DFT results

crystal  symmetry  system  theory  remark  result  measured
ferroelectric Sn$_{2}$P$_{2}$S$_{6}$  -  -  HSE  it relaxed far from the starting structure  formation energy -0.38 eV per atom  -
PbCrO$_{4}$  P2$_{1}$/c  -  BEEF-vdW  -  bulk modulus B 26 GPa  bulk modulus 57 GPa (powder, 295 K, X-ray diffraction in a diamond cell)
MnB4  P21/c  -  PBE0  -  modulus of elasticity in shear (isotropic) 281 GPa; isotropic Young's modulus 639 GPa; isotropic Poisson's ratio 0.136; elastic stiffness coefficient c$_{11}$ 590 GPa; elastic stiffness coefficient c$_{12}$ 81.6 GPa; elastic stiffness coefficient c$_{13}$ 111 GPa  -
rock-salt KF  -  -  r2SCAN+rVV10  -  maximum Gamma-point phonon wavenumber with the LO-TO correction 333 cm-1; wavenumber of the LO mode at the zone centre 333 cm-1  zone-centre LO phonon 326 cm⁻¹ (cubic)
AuI  P42/ncm  -  r²SCAN  -  formation energy -0.06 eV per atom  formation enthalpy 0 eV/atom (powder, 298.15 K, evaluated thermochemical table)
rhodochrosite (MnCO3)  R-3c  -  revTPSS  -  average volume per atom 10.3 Å³ per atom  volume 10.29 Å³/atom (295 K, diffraction)
IrSe$_{2}$  Pnma  -  RPBE  -  average volume per atom 20.7 Å³ per atom  volume 19.35 Å³/atom (diffraction)
rutile SnO2  P42/mnm  -  r2SCAN+D3  -  bulk modulus B 212 GPa  bulk modulus 212.3 GPa (cassiterite (rutile structure), 298 K, adiabatic)
orthorhombic Sb$_{2}$S$_{3}$  -  r2SCAN+rVV10 optimized structure  mTASK  -  computed bandgap energy 2.05 eV  band gap 1.72 eV (orthorhombic, 298 K, direct)
LiClO4  Pnma  -  vdW-DF-cx  -  average volume per atom 12.1 Å³ per atom  volume 11.91 Å³/atom (173 K, diffraction)
Sc$_{2}$Al  P6$_{3}$/mmc  -  r2SCAN+D4  -  cell parameter a 4.876 Å; c lattice constant 6.144 Å  a = 4.888, c = 6.166 Å (Ni2In type, powder, X-ray diffraction)
EuCdGeSe4  Ama2  -  optB86b-vdW  -  spin magnetic moment of Eu 6.75 μB  -
CeNiC2  Amm2  -  HSE06+D3  -  cell parameter a 3.809 Å; unit cell dimension b 4.491 Å; c lattice constant 6.044 Å  a = 3.876, b = 4.548, c = 6.161 Å (orthorhombic CeNiC2 type, 300 K, neutron powder diffraction, on the paper's own axes)
MnGa$_{4}$  Im-3m  -  revPBE  -  spin magnetic moment of Mn 1.31 μB  ordered moment 0.8 μB (for Mn, at 1.5 K, by neutron powder diffraction, on a polycrystal)
AgIO3  Pca21  -  BEEF-vdW  it relaxed far from the starting structure  computed bandgap energy 2.70 eV  band gap 3.4 eV (approximate value)
Cd$_{4}$As$_{2}$I$_{3}$  Pa-3  -  HSE  -  formation energy -0.46 eV per atom  -